How well do first-principles methods describe Ba3Cd2As4 (C2/m)?

Volume: calculated: PET-OMat-S (machine-learned potential) 30.71 Å³/atom; CHGNet 0.3.0+D3(BJ) (machine-learned potential) 29.14 Å³/atom; PBE 30.57 Å³/atom; r²SCAN 30.01 Å³/atom; r2SCAN+rVV10 29.45 Å³/atom; MACE-MPA-0 (machine-learned potential) 30.5 Å³/atom; PET-MAD-S 1.6+D3(BJ) (machine-learned potential) 29.27 Å³/atom | experiment: 29.56 Å³/atom (296 K, diffraction)